When the (131) AgSe3Sn2 surface (C2/m, No. 12) is calculated with r2SCAN+rVV10, the surface formation energy is 0.45 J/m^2.
When AlGe3Sr2 (Pnma, No. 62) is calculated with DFT (r2SCAN), the formation enthalpy is -0.58 eV atom⁻¹.
When Cu2HgO4 (I41/a) is calculated with r2SCAN+U, the calculated direct band gap is 0.50 eV.
When HfO6Ti2 (C2/m, No. 12) is calculated with hybrid DFT (HSE06), the calculated direct band gap is 4.90 eV.
When CCdFKO3 (P-6c2, No. 188) is calculated with r2SCAN+rVV10, the ρ is 3.86 g/cc, the energy relative to the most stable decomposition products is -14 meV atom⁻¹ and the crystal binding energy relative to isolated atoms is 4.74 eV atom⁻¹.
We ran r2SCAN+rVV10 on neutral V_S in Cu2In2MgS5 (C2221, No. 20) (S-rich regime) and found that its defect formation enthalpy ΔHf is 2.25 eV.
When the (112) surface of CaAl12 (I4/mmm) is calculated with DFT (r2SCAN), the surface formation energy is 0.90 J/m^2.
We ran DFT (r2SCAN) on Co3GaNb2 (P63/mmc, No. 194) and found that its bulk modulus B is 189 GPa.
When MgZn (Pmma) is calculated with DFT (r2SCAN), the formation energy E_f of the most favorable swap defect between two different elements is 0.54 eV.
When GaLiO6Si2 clinopyroxene (C2/c, No. 15) is calculated with DFT (r2SCAN), the bulk modulus B is 130 GPa.
When B_i in As2TeY3 (P-3m1, No. 164) is calculated with r2SCAN+rVV10, the binding energy of a single interstitial B atom is -3.16 eV, the lattice volume expansion due to a single boron interstitial is 8.4 Å^3 and the ΔM_tot of the cell on adding one B atom is 0.00 μB.
We ran r2SCAN+rVV10 on Tl2S (P31m) and found that its net magnetization is 0.00 Bohr magnetons per atom.
When the (210) CSc surface (Pnma, No. 62) is calculated with DFT (r2SCAN), the surface formation energy is 1.69 J/m^2.
We ran DFT (r2SCAN) on zincospiroffite (O8Te3Zn2) and found that its effective static dielectric constant seen by a point charge is 15.6.
When the (110) pyrochlore Cd2O7Sb2 surface is calculated with DFT (r2SCAN) (remark: may be polar), the surface formation energy is 1.75 J/m^2.
When the (011) Ga9Ni2Sr3 surface (Immm, No. 71) (spin-paired calculation) is calculated with r2SCAN+rVV10, the surface formation energy is 0.91 J/m^2.
We ran hybrid DFT (HSE06) on Bi2O6W (Aea2, No. 41) and found that its calculated direct band gap is 3.55 eV, its ρ is 9.11 g/cc and its energy relative to the most stable decomposition products is -37 meV atom⁻¹. As measured, Bi2O6W (Pca21) has a density of 9.5 g/cm³.
We ran hybrid DFT (HSE06) on N4Sr4Zr (P-1, No. 2) and found that its calculated band gap is 1.76 eV.
When Al7Cu5Gd (Imm2, No. 44) is calculated with DFT (r2SCAN), the formation enthalpy is -0.37 eV atom⁻¹.
When Ge10Rh4Tm5 (P4/mbm, No. 127) is calculated with DFT (r2SCAN) (remark: 4f moments left out), the net magnetization is 0.00 Bohr magnetons per atom.
When BiSb3Te6 (R3m, No. 160) is calculated with r2SCAN+rVV10, the cell volume per atom is 33.4 Å³ per atom.
When Cu2MgSiTe4 (I-42m, No. 121) is calculated with r2SCAN+rVV10, the ρ is 5.22 g/cc, the energy relative to the most stable decomposition products is 25 meV atom⁻¹ and the crystal binding energy relative to isolated atoms is 3.41 eV atom⁻¹.
We ran r2SCAN+rVV10 on F5Sr2 (Ibam, No. 72) and found that its ρ is 4.66 g/cc, its energy relative to the most stable decomposition products is 17 meV atom⁻¹, its crystal binding energy relative to isolated atoms is 4.86 eV atom⁻¹ and its Fermi-level density of states is 0.10 per eV per atom.
We ran DFT (r2SCAN) on HoPtSn (P-62m, No. 189) (remark: 4f moments left out) and found that its net magnetization is 0.00 Bohr magnetons per atom.
When the (100) A15 Nb3Te surface is calculated with r2SCAN+rVV10, the work function Φ is 3.86 eV.
When AlHf3 (Cmcm, No. 63) is calculated with DFT (r2SCAN), the cell volume per atom is 20.8 Å³ per atom.
When the (100) surface of Ti7AgAl24 (P4/mmm) is calculated with DFT (r2SCAN), the surface formation energy is 1.77 J/m^2.
We ran DFT (r2SCAN) on YZr2Sn (P4/mmm) and found that its mean energy for a set of vacant lattice sites is 1.46 eV.
When the (0001) O12TeY6 surface (R-3, No. 148) is calculated with r2SCAN+rVV10, the semi-local DFT electron affinity (EA) is 2.87 eV and the ionisation potential from a semi-local functional is 6.54 eV.
We ran hybrid DFT (HSE06) on cubic TeZn and found that its calculated direct band gap is 2.24 eV and its calculated band gap including spin-orbit coupling is 1.93 eV. As measured, it has a band gap of 2.26 eV and a band gap of 2.25 eV (zinc blende).
When the (11-20) surface of LaNi3Cu2 (P6/mmm) (no spin) is calculated with DFT-PBEsol, the work function Φ is 3.92 eV.
We ran DFT (r2SCAN) on the (013) surface of Y2Ni2Al (Immm) (no spin) and found that its work function Φ is 3.42 eV.